Ca3BiI3 (space group Pm-3m) / r2SCAN+rVV10 / formation energy: -1.6 eV/atom
VCrB2 (space group Amm2) / r²SCAN / density: 6.03 g/cm³ / energy above competing phases: 1 meV/atom / cohesive energy: 5.80 eV/atom / states at Fermi level: 0.55 per eV per atom
Ba4FeTaO8 (space group Cmmm) / r2SCAN+U / formation energy: -3.0 eV/atom
RbCuF4 (space group Cmcm) / r²SCAN / density: 3.98 g/cm³ / energy above competing phases: 16 meV/atom / cohesive energy: 3.55 eV/atom
La2CoTcO6 (space group P21/c) / r2SCAN+U / largest atomic moment: 2.53 μB / magnetisation: 0.00 T / lead of parallel spins over the best other order: -99 meV per magnetic atom
CuPt3O6 (space group Cmmm) / HSE06+D3 / formation energy: -0.5 eV/atom
alpha-quartz silicon(IV) oxide (space group P3221) / GGA-PBE / volume: 13 Å³/atom [lab value: volume = 12.55 Å³/atom (diffraction)]
cubic rubidium hexabromostannate(IV) / PBEsol, harmonic / lowest optical phonon at Γ (negative if imaginary) by PBEsol: -15 cm⁻¹ / highest phonon at Γ without the LO shift by PBEsol: 211 cm⁻¹ / lowest phonon among the waves that double the cell (negative if imaginary) by PBEsol: -13 cm⁻¹ / most imaginary phonon (negative, or 0 if there is none) by PBEsol: -15 cm⁻¹ / top of the phonon spectrum by PBEsol: 230 cm⁻¹
ZnCrS2 (space group Pm) / r²SCAN / formation energy: -0.8 eV/atom
Sm2MgPdO6 (space group P21/c) / GGA-PBE / density: 7.22 g/cm³ / energy above competing phases: -39 meV/atom
Tl3Ni2MnCl9 (space group Cmmm), species: O2 / r2SCAN+U+rVV10 / energy given off on taking up O2: 1.66 eV per molecule / mass that the first step takes up as O2: 2.9 %
Cd3As2 (space group I-42d) / r2SCAN+rVV10 / density: 6.33 g/cm³ / energy above competing phases: 55 meV/atom / cohesive energy: 2.12 eV/atom / states at Fermi level: 0.00 per eV per atom [lab value: Cd3As2 (tetragonal, I41/acd): density = 6.25 g/cm³]
Mn3TeO6 (space group P21/c) / r²SCAN / formation energy: -1.7 eV/atom
Cs2ThCl6 (space group P-3m1) / r²SCAN / magnetic moment: 0.0 μB/atom
Be6Nb2VN9 (space group P1) / r²SCAN / density: 4.10 g/cm³ / cohesive energy: 5.72 eV/atom
LiCu2P (space group P-3m1) / r²SCAN / volume: 13 Å³/atom
Cs3Sb7 (space group R3m) / HSEsol / theoretical band gap: 1.2 eV
CaPbLu2O5 (space group Cmcm) / HSE06 / theoretical least direct gap: 3.95 eV
Sr2Pd2Al (space group Fdd2) / r²SCAN / formation energy: -0.7 eV/atom
NaFe4As4 (space group P4mm) / r²SCAN / magnetic moment: 0.0 μB/atom
Ti4Ta7C7F2 (space group P3m1) / r²SCAN / density: 10.71 g/cm³ / cohesive energy: 7.67 eV/atom / states at Fermi level: 0.32 per eV per atom
Sr2Bi (space group I4/mmm), element: F / the filling of voids (a learned potential's choice of filling) / F atoms taken up per formula unit: 1
LiMn6Zn2Ge4 (space group Amm2) / r²SCAN / largest atomic moment: 3.29 μB / magnetisation: 0.00 T / size of the spin polarisation at Fermi level: 0.0 % / lead of parallel spins over the best other order: -91.6 meV per magnetic atom
KCr(C2O4)2·2H2O (space group C2/m) / r2SCAN+U (remark: the magnetic order is undecided) / largest atomic moment: 2.43 μB / magnetisation: 0.15 T / lead of parallel spins over the best other order: 0.0 meV per magnetic atom